Calculations on Y3LuO6 [R3] with DFT-PBE yield a volume of 14.5 Å³ per atom. With SevenNet-l3i5 (machine-learned potential), we obtain for cubic Zr₃SiC₄ [P4̄3m] a lowest zone-center optical phonon frequency (negative if imaginary) of 148.7 cm⁻¹. With rev-vdW-DF2, we obtain for trigonal TiPtS₂Se₂ [P3̄m1] (under biaxial strain of +2% in the (0001) plane) an elastic strain energy of 7.018 meV atom⁻¹ and a ⟨σ∥⟩ (tension positive) of 2.787 GPa. With DFT-PBE, we obtain for LaLuAl2O6 [I-42m] (at 3 GPa) a volume of 10.4 Å³ per atom. With DFT-PBE, we obtain for K5NBr2 [P4/mmm] (at 2 GPa) (remark: doubtful) a DOS near EF (about ±0.2 eV) of 0.132 states/eV per atom. When unstrained InGaO3 (P63/mmc) is measured, the volume is 11.42 Å³/atom (diffraction). Calculations on hexagonal InGaO₃ [P6₃/mmc] (under biaxial strain of -1.6% in the (0001) plane) with PET-MAD-S 1.6 (machine-learned potential) yield a volume of 11.3 Å³ per atom. With MACE-MPA-0 (machine-learned potential), we obtain for tetragonal Ru₂GeSi [P4/mmm] (under biaxial strain of -2% in the (110) plane) an elastic strain energy of 14.03 meV atom⁻¹ and a ⟨σ∥⟩ (tension positive) of -9.031 GPa. With DFT-r2SCAN, we obtain for trigonal CdHgZnTe₃ [P3m1] a volume of 33.1 Å³ per atom. In the lab, HfN (Fm-3m) shows a volume of 11.53 Å³/atom (diffraction). Calculations on rock-salt hafnium nitride with RPBE yield a volume of 11.9 Å³ per atom. With DFT-PBE, we obtain for CoAl3 [P4/mmm] an a of 2.751 Å, a cell parameter along the c axis of 7.508 Å, a crystal density of 4.087 g/cm³ and an average nearest-neighbor distance of 2.543 Å. With DFT-PBE, we obtain for Bi2InN3 [I4/mmm] (remark: doubtful) a DOS near EF (about ±0.2 eV) of 0.047 states/eV per atom. Calculations on CuAu-ordered GaAlAs₂ [P4̄m2] (under biaxial strain of -1% in the (001) plane) with rSCAN yield a conduction-band effective mass of 0.16 mₑ. Calculations on trigonal InGaPSb [P3m1] (under biaxial strain of -0.5% in the (0001) plane) with DFT-PBE yield a calculated band-gap energy of 0.00 eV. With DFT-PBEsol, we obtain for tetragonal LiIn₃Ga₃Bi [P4mm] a volume of 22.0 Å³ per atom. With PBE+U, we obtain for tetragonal NaSrV₂F₁₁ [I4/m] a largest atomic spin magnetic moment of 1.040 μ_B. Calculations on cubic MoTeBr [F4̄3m] with DFT (LDA) yield a calculated band-gap energy of 0.32 eV. Experimentally, SnSe2 (P-3m1) has a smallest direct gap of 1.62 eV (CdI2 type (C6), direct transition, optical absorption). With DFT (LDA), we obtain for CdI2-type tin diselenide a calculated min. direct gap of 0.580 eV. With LAK, we obtain for a freestanding sheet of MoWS₄ (uniaxially strained in-plane by +4.5%, normal to a shortest lattice vector, remaining dimensions unchanged) an EA of 4.55 eV. Calculations on LiSbSeTe [P3m1] with DFT-PBE yield a lowest zone-center optical phonon frequency (negative if imaginary) of 58.49 cm⁻¹. Calculations on hexagonal NaScF₄ (sodium scandium tetrafluoride) [P6̄] (under biaxial strain of +1% in the (112̄0) plane) with DFT-PBEsol yield an elastic strain energy of 0.938 meV atom⁻¹ and a ⟨σ∥⟩ (tension positive) of 1.463 GPa. With DFT-PBEsol, we obtain for tetragonal Li₂BaSrBr₆ [P4/mmm] a conduction-band effective mass of 0.30 mₑ. As measured, ZnTe (F-43m) has a band gap of 2.26 eV (cubic, 300 K). Calculations on cubic ZnTe (zinc telluride) [F4̄3m] with DFT-PBE yield a calculated band-gap energy of 1.00 eV. Calculations on a sheet of Bi2Te3 with revPBE+D3(BJ) yield an EA of 4.15 eV. With DFT-HSE06, we obtain for tetragonal Sr₂TiRuO₆ [P4/mmm] (at p = 4.5 GPa) a calculated band-gap energy of 0.00 eV.